Simulation summary

Calculations on a Ba2HfS2Se2(100) slab [I4/mmm] (12.3 Å thin film) with TASK yield an electron affinity χ of 2.97 eV.

Calculations on a sheet of orthorhombic GeS [Pnma] (1 layer) with DFT-LDA yield an electron affinity χ of 3.70 eV. In the lab, GeS (Pnma) shows an electron affinity of 4.11 eV (photoemission ionisation energy minus band gap).

Calculations on the (010) surface of Ba2PdPH [P21/m] (6.6 Å film) with GGA-PBEsol yield an electron affinity χ of 1.87 eV.

With HISS, we obtain for an atomically thin sheet of vanadium diselenide [R3m] (3L) (remark: doubtful) an electron affinity χ of 5.64 eV.

With r²SCAN, we obtain for a Rb2VF2Cl4(110) slab [C2/m] (22.4 Å thin film) an electron affinity χ of 5.24 eV.

Calculations on the (110) surface of Cs3Au2Br [P4/mmm] (8.9 Å film) with r²SCAN yield an electron affinity χ of 1.79 eV.

With GAM, we obtain for the (110) surface of Ag2HgGeSe2Te2 [Fmm2] (9.2 Å film) an electron affinity χ of 4.12 eV.

Calculations on an ordered Cd0.5Hg0.5S0.25Te0.75(010) slab [Cm] (11.2 Å thin film) with GGA-PBEsol yield an electron affinity χ of 4.49 eV.

With WC, we obtain for the (100) surface of CdZn2O3 [I-4m2] (5.0 Å film) an electron affinity χ of 4.18 eV.

Calculations on a palladium metaarsenate(11-20) slab [P-31m] (4.9 Å thin film) with r²SCAN yield an electron affinity χ of 5.66 eV.

Calculations on an ordered Mg0.2Cd0.4Hg0.4Se(100) slab [I-4m2] (8.6 Å thin film) with r²SCAN yield an electron affinity χ of 4.50 eV.

Calculations on the (010) surface of ScCuSnSe2Te [Cmcm] (13.4 Å film) with HSE yield an electron affinity χ of 3.80 eV.

Calculations on a film, in (010) orientation, of CaInBr3 (thickness of about 14 Å, with substitution of the outermost In by Li) with HSE yield an electron affinity χ of 2.44 eV.

Calculations on an ordered Hf0.5Ti0.5SiO4(001) slab [Immm] (9.6 Å thin film) with r²SCAN yield an electron affinity χ of 6.01 eV.

Calculations on a Ba2OsH6(111) slab [Fm-3m] (4.6 Å thin film) with rVV10 yield an electron affinity χ of 1.31 eV.

With optPBE-vdW, we obtain for a FrZnBi(11-20) slab [P-6m2] (11.7 Å thin film) an electron affinity χ of 3.19 eV.